Calculated properties

* SiGe (R-3m), As substituting for Ge (next to 4 Ge), 1 in 16: DFT-r2SCAN calculated largest spacing between adjacent energy levels near the Fermi level 0.322 eV, calculated electronic gap between occupied and empty levels 0.000 eV; vs experiment: Si0.5Ge0.5 (alloy, amorphous): optical gap = 1.43 eV (film, hydrogenated a-Si,Ge:H, about 50 at.% Ge, magnetron sputtered, Tauc plot)
* ordered Sn0.5Ge0.5S2 (I-4): RPBE calculated largest spacing between adjacent energy levels near the Fermi level 2.297 eV, calculated electronic gap between occupied and empty levels 2.297 eV
* HgZn3S4 (P3m1), under +0.75% of biaxial strain in the (0001) plane (on the ordered crystal's own axes): DFT-r2SCAN calculated largest spacing between adjacent energy levels near the Fermi level 1.086 eV, calculated electronic gap between occupied and empty levels 1.086 eV
* ScGe2SbTe5 (P3m1), V_Te[0] (next to 3 Sb), 36-atom cell: DFT-PBEsol calculated largest spacing between adjacent energy levels near the Fermi level 0.213 eV, calculated electronic gap between occupied and empty levels 0.000 eV
* gallium germanium telluride, Ge_Te[0] in a sheet, 24-atom cell: RPBE calculated largest spacing between adjacent energy levels near the Fermi level 0.364 eV, calculated electronic gap between occupied and empty levels 0.364 eV
* ordered Hf0.5Zr0.5O2 (I-4m2): DFT-HSE06 calculated largest spacing between adjacent energy levels near the Fermi level 5.752 eV, calculated electronic gap between occupied and empty levels 5.752 eV
* aluminum antimonide (P3m1), V_Sb[0], under -0.75% of biaxial strain in the (0001) plane, 36-atom cell: HSEsol (remark: doubtful: the step to a band edge, which was taken from another method's bands, may not hold here) calculated largest spacing between adjacent energy levels near the Fermi level 0.514 eV, calculated electronic gap between occupied and empty levels 0.000 eV; vs experiment: undoped AlSb (F-43m): band gap = 1.6 eV
* GeSb2S2Te2, Sn substituting for Sb (site 1 of 2) in a sheet, 12.5% Sn: DFT-r2SCAN calculated largest spacing between adjacent energy levels near the Fermi level 0.388 eV, calculated electronic gap between occupied and empty levels 0.000 eV
* CdSnF6 (cadmium tin fluoride) (R-3), Sn_Cd[0], 32-atom cell: PBE0@PBE calculated largest spacing between adjacent energy levels near the Fermi level 4.203 eV, calculated electronic gap between occupied and empty levels 4.203 eV
* ordered MoS1.25Se0.75 (P3m1): GFN1-xTB (tight binding) (remark: doubtful: it relaxed to a cell whose proportions differ from the given one's by over 8%) calculated largest spacing between adjacent energy levels near the Fermi level 0.300 eV, calculated electronic gap between occupied and empty levels 0.300 eV
* 4H-silicon carbide, Al_Si (site 2 of 2), 1 in 16: r²SCAN+D4 calculated largest spacing between adjacent energy levels near the Fermi level 2.402 eV, calculated electronic gap between occupied and empty levels 0.000 eV; vs experiment: undoped SiC (4H, P63mc): band gap = 3.3 eV
* zinc indium selenide (I-4), Cd_In (site 1 of 2), 1 in 10: DFT-PBEsol calculated largest spacing between adjacent energy levels near the Fermi level 0.917 eV, calculated electronic gap between occupied and empty levels 0.000 eV; vs experiment: undoped ZnIn2Se4 (I-4): band gap = 1.82 eV
* TeSe (P3221), I_Se, under +1.6% of biaxial strain in the (0001) plane, 1 in 12: r²SCAN+D3(BJ) calculated largest spacing between adjacent energy levels near the Fermi level 0.211 eV, calculated electronic gap between occupied and empty levels 0.000 eV; vs experiment: undoped Se0.5Te0.5 (alloy, P3121): optical gap = 0.75 eV (approximate, nominal composition, optical absorption)
* NaCdP (sodium cadmium phosphide) (P63mc): PBEsol+D3(BJ) calculated largest spacing between adjacent energy levels near the Fermi level 0.201 eV, calculated electronic gap between occupied and empty levels 0.201 eV
* zircon-type yttrium arsenate, Y_i[0], 36-atom cell: DFT-HSE06 (remark: doubtful) calculated largest spacing between adjacent energy levels near the Fermi level 1.095 eV
* beta-cristobalite silica (I-42d), N_O, 1 in 16: HSEsol calculated largest spacing between adjacent energy levels near the Fermi level 3.573 eV, calculated electronic gap between occupied and empty levels 2.833 eV, total magnetic moment per cell 1 μB, largest atomic spin magnetic moment 0.550 μB; vs experiment: undoped SiO2 (quartz, P3121): band gap = 9.0 eV (approximate)
* Li2BaMgP2O8 (P-3), As substituting for P, 1 in 6: HSE06@PBE calculated largest spacing between adjacent energy levels near the Fermi level 6.935 eV, calculated electronic gap between occupied and empty levels 6.935 eV
* HfZrTi2O8 (Pm): PBE0 calculated largest spacing between adjacent energy levels near the Fermi level 5.150 eV, calculated electronic gap between occupied and empty levels 5.150 eV
* Rb2CaSnCl6 (rubidium calcium tin chloride) (R3), Sr_Rb (site 1 of 2), 1 in 6: HSE06@PBE calculated largest spacing between adjacent energy levels near the Fermi level 2.098 eV, calculated electronic gap between occupied and empty levels 1.929 eV, total magnetic moment per cell 1 μB, largest atomic spin magnetic moment 0.259 μB
* KScO2 (potassium scandium oxide) (R-3m), Hf_Sc, 25% Hf: r²SCAN+rVV10 calculated largest spacing between adjacent energy levels near the Fermi level 4.217 eV, calculated electronic gap between occupied and empty levels 0.000 eV
* ordered Ga0.5Al0.5N (P3m1), Zn_Al, 25% Zn: DFT (LDA) calculated largest spacing between adjacent energy levels near the Fermi level 2.586 eV, calculated electronic gap between occupied and empty levels 0.000 eV
* MgZn2O3 (magnesium zinc oxide) (P63mc), V_Mg[0], 48-atom cell: DFT-r2SCAN calculated largest spacing between adjacent energy levels near the Fermi level 1.662 eV, calculated electronic gap between occupied and empty levels 0.000 eV; vs experiment: MgZn2O3 (alloy, P63mc): band gap = 3.99 eV (film, optical transmission)
* ordered AlP0.75As0.25 (Amm2), V_As[0], under -1% of biaxial strain in the (001) plane, 32-atom cell: DFT-HSE06 calculated largest spacing between adjacent energy levels near the Fermi level 1.131 eV, calculated electronic gap between occupied and empty levels 0.338 eV, total magnetic moment per cell 0.981 μB, largest atomic spin magnetic moment 0.076 μB
* monoclinic lanthanum niobate, Ba_La, 1 in 4: DFT-r2SCAN calculated largest spacing between adjacent energy levels near the Fermi level 4.499 eV, calculated electronic gap between occupied and empty levels 0.000 eV; vs experiment: LaNbO4 (C2/c): optical gap = 4.35 eV (from a fit that allows for excitons, at an unstated temperature, by diffuse reflectance, on a powder)
* HfSnS4 (hafnium tin sulfide) (P3m1), P_S (site 3 of 4), 2.78% P: PBEsol0 (remark: doubtful) calculated largest spacing between adjacent energy levels near the Fermi level 1.419 eV
* gamma-Ca3P2O8, Si_P, 25% Si: PW91 calculated largest spacing between adjacent energy levels near the Fermi level 5.492 eV, calculated electronic gap between occupied and empty levels 0.000 eV
* ordered Zn0.25Cd0.75S (P-43m), Zn_Cd[0], 32-atom cell: DFT-PBE calculated largest spacing between adjacent energy levels near the Fermi level 1.201 eV, calculated electronic gap between occupied and empty levels 1.201 eV
* brucite H2MgO2, V_O[0], 45-atom cell: vdW-DF calculated largest spacing between adjacent energy levels near the Fermi level 5.028 eV, calculated electronic gap between occupied and empty levels 5.028 eV
* GeSi5 (P3m1), V_Si[0] (site 4 of 10), 48-atom cell: revPBE calculated largest spacing between adjacent energy levels near the Fermi level 0.394 eV, calculated electronic gap between occupied and empty levels 0.394 eV
* ordered Ba0.5Sr0.5Hf0.5Zr0.5O3 (P4/mmm): DFT-PBE calculated largest spacing between adjacent energy levels near the Fermi level 3.284 eV, calculated electronic gap between occupied and empty levels 3.284 eV
* CZTS (I-42m), Ga_Zn, 1 in 4: DFT-PBE calculated largest spacing between adjacent energy levels near the Fermi level 0.285 eV, calculated electronic gap between occupied and empty levels 0.000 eV
* rock-salt zinc oxide (Fm-3m), S_O, 1 in 16: LDA (VWN) calculated largest spacing between adjacent energy levels near the Fermi level 0.580 eV, calculated electronic gap between occupied and empty levels 0.580 eV; vs experiment: undoped ZnO (P63mc): band gap = 3.34 eV